We ran DFT (PBEsol) on HfZr2Zn3Al6 in C2/m and found that its polycrystalline longitudinal elastic wave velocity v_l is 6.082 km s⁻¹, its shear sound speed (polycrystalline) is 3.715 km s⁻¹ and its elastic Debye temperature θ_D is 481.2 K.

When BaSr2MgTe4 in Cmmm is calculated with DFT (PBEsol), the formation energy is -1.48 eV per atom.

When BaSnF6 in R-3m (uniaxially strained by +2% along [11-20]) is calculated with r2SCAN meta-GGA (remark: without LO-TO splitting), the highest Γ-point phonon frequency is 582 cm-1.

When GaAlB2As4 in Amm2 is calculated with HSE06 hybrid DFT, the theoretical energy gap is 1.36 eV.

We ran DFT (PBEsol) on RbKLiTiOF5 in Imm2 and found that its lowest ω_opt(Γ) (< 0 if imaginary) is 92.16 cm-1, its mean clamped-ion dielectric constant is 2.518 and its static refractive index n(0) averaged over directions is 1.587.

We ran r2SCAN+rVV10 on SnGeSeTe in Pmn21 and found that its lowest ω_opt(Γ) (< 0 if imaginary) is 23.00 cm-1.

We ran DFT-LDA on Te2Se in P63mc (at p = 6 GPa) and found that its theoretical energy gap is 0.00 eV.

We ran PET-OMat-S (machine-learned potential) on TiNb2Al9 in Fmmm (at p = 5 GPa) and found that its volume per atom is 15.3 A^3/atom.

When FrAuS in Cmcm is calculated with PBEsol+SOC (remark: doubtful: it includes the strain energy of another functional's geometry), the formation energy is -0.69 eV per atom.

When YLuPAsO8 in I-4m2 is calculated with r2SCAN meta-GGA, the volume per atom is 12.3 A^3/atom.

When HfSn3Zr4C2 in Fmmm is calculated with MACE-MPA-0 (machine-learned potential), the lowest ω_opt(Γ) (< 0 if imaginary) is -153.1 cm-1.

When KMgCuSe2 in P2/c is calculated with DFT (PBEsol), the Voigt–Reuss–Hill shear modulus is 8.16 GPa, the Hill-averaged Young's modulus is 21.54 GPa, the ν_VRH is 0.320, the polycrystalline longitudinal elastic wave velocity v_l is 2.884 km s⁻¹ and the shear sound speed (polycrystalline) is 1.483 km s⁻¹.

When CaAg2SiSe4 in I222 is calculated with HISS, the hole effective mass m_h* harmonically averaged over directions is 0.324 m_0, the Voigt–Reuss–Hill shear modulus is 11.24 GPa, the Hill-averaged Young's modulus is 30.46 GPa, the ν_VRH is 0.355, the polycrystalline longitudinal elastic wave velocity v_l is 3.144 km s⁻¹ and the shear sound speed (polycrystalline) is 1.492 km s⁻¹.

We ran DFT (PBEsol) on PbSn2ZnSeS3 in Cm and found that its average electron effective mass is 0.25 m_0.

We ran PBE0-1/3 on wurtzite BeO in P63mc (+2.25% shear strain between [1-100] and [11-20]) and found that its theoretical energy gap is 11.20 eV. In the lab, unstrained BeO (bromellite, P63mc) shows a band gap of 10.2 eV.

We ran DFT (PBEsol) on VB in I41/amd and found that its volume per atom is 8.8 A^3/atom. In the lab, VB (Cmcm) shows a volume of 9.16 Å³/atom (295 K, diffraction).